First-principles data

Formula, Symmetry, System, measured, Theory, Remark, Result
Ti2TaWCo8, P3m1, -, -, DFT-PBE, -, mass density 10.45 g cm⁻³; mean NN distance 2.466 Å; a-axis length 4.728 Å; cell length c 7.654 Å; mean bond length at the W site for 16-fold coordination 2.784 Å; mean bond length at the Ta site for 16-fold coordination 2.798 Å
ZrZn2Ga, P4/mmm, -, -, DFT (LDA), -, electronic density of states near the Fermi level (within about 0.4 eV) 0.326 states/eV per atom
NbCo2, Fd-3m, "Ti at the Nb position, 1-in-8 replacement", -, DFT-PBEsol, -, a-axis length 6.626 Å; average bond length at the dopant site (16 nearest neighbors) 2.766 Å; lattice volume change on a per-atom basis -0.518 %
Hf2SnGeO8, Immm, -, -, DFT-PBE, -, a-axis length 6.298 Å; unit-cell edge length b 6.774 Å; cell length c 6.727 Å; mass density 7.826 g cm⁻³; mean NN distance 1.995 Å; mean bond length at the Ge site for 6-fold coordination 1.961 Å
Re2AlB2, Cmmm, "neutral B monovacancy, 25-site supercell, all Δμ = 0 relative to the elemental phases", -, DFT (LDA), -, E_form -0.77 eV
alpha-Ge, -, -, "shear modulus 55 GPa (polycrystal, 298 K), Young's modulus 130 GPa, C11 129 GPa (diamond), C12 48.26 GPa, C44 66.7 GPa (diamond, 298 K), Poisson's ratio 0.26 (diamond, 300 K)", DFT-PBE, doubtful, shear modulus (VRH average) 38.82 GPa; Hill-averaged Young's modulus 95.59 GPa; single-crystal elastic constant C11 98.23 GPa; single-crystal elastic constant C12 39.78 GPa; single-crystal elastic constant C44 46.94 GPa; ν_H 0.231
VNbO4, Pmma, "neutral V vacancy, 24-atom cell, from the pure elements", -, DFT-r2SCAN, doubtful: it includes the strain energy of another functional's geometry, E_form 2.70 eV
Ga5As3Sb2, Cm, "(010)-oriented surface, 8.4 Å thick", -, PET-MAD-S 1.6 (machine-learned potential), -, γ_surf 0.59 J/m2
2H-MoTe2, -, -, -, DFT-PBEsol, -, CBM effective mass 0.49 m_0
Al2AsP, P-4m2, -, -, GW (G0W0 from PBE), -, theoretical electronic band gap 1.83 eV
NaSbTe2, R-3m, "(11-20)-oriented surface, 4.4 Å thick", "bulk NaSbTe2 (alloy, Fm-3m): band gap 0.47 eV", DFT-PBEsol, -, theoretical electronic band gap 1.31 eV
wurtzite InSb, -, "(11-20)-oriented surface, 6.9 Å thick", -, PET-OMAD-S (machine-learned potential), -, γ_surf 0.39 J/m2
TiTaSi4, C2, "Sc at the Ti position, 1-in-5 replacement", -, DFT-r2SCAN, -, electronic density of states near the Fermi level (within about 0.4 eV) 0.353 states/eV per atom
Mo2S3Te, Cm, "2D form, 1L nanosheet", -, PBE+D3(BJ), -, EA 3.86 eV
HfSSe, P3m1, "sheet, 2 layers", -, PBE+D3(BJ), -, cleavage energy 0.43 J/m2
SnBiSbTe4, R3m, "2D form, 2-layer", -, PBE0, doubtful, EA 4.23 eV